Simulation summary

compound; symmetry; system; method; remark; volume per atom [A^3/atom]; measured
BiCuS2; R-3m; -; SevenNet-0 (machine-learned potential); -; 20.0; BiCuS2 (Pnma): volume = 21.85 Å³/atom (diffraction)
Ba6Ni5O15; R32; +1% equibiaxial strain in (10-10); r²SCAN; -; 14.1; -
Cl4H2Sn2; P21/c; -; LDA; doubtful: it relaxed to a cell whose proportions differ from the given one's by over 8%; 22.3; -
CoIr2Zr4; R-3m; under 16 GPa pressure; CHGNet 0.3.0 (machine-learned potential); -; 17.7; -
CaInZn; C2/m; -; PET-OMAD-S (machine-learned potential); -; 23.0; -
ordered Al0.25In0.75Br3; C2; +2.4% equibiaxial strain in (100); PET-MAD-S 1.6+D3(BJ) (machine-learned potential); -; 31.3; -
Fe2Pd7Pt3; C2/m; -; PBEsol; -; 14.3; -
LiS2Sm; P4/mmm; -; MACE-MPA-0 (machine-learned potential); -; 21.7; -
MgSnF6; P312; -; PET-MAD-S 1.6 (machine-learned potential); -; 12.4; -
Mo2IrCo; P4/mmm; -; PBEsol; -; 13.6; -
K3O4Sb; P-43n; -4.5% equibiaxial strain in (001); PBEsol; -; 19.2; -
double perovskite Ba2ErNbO6; -; -; PBEsol; -; 14.7; -
CuF6Tc; R-3; -; r²SCAN; -; 12.1; -
In2Rh; I4/mcm; -; PBEsol; -; 19.4; -
CuPd5Sn4; P4/mmm; -; PBEsol; -; 17.0; -
Ni3ScSi2; P6/mmm; -; PBEsol; -; 12.8; -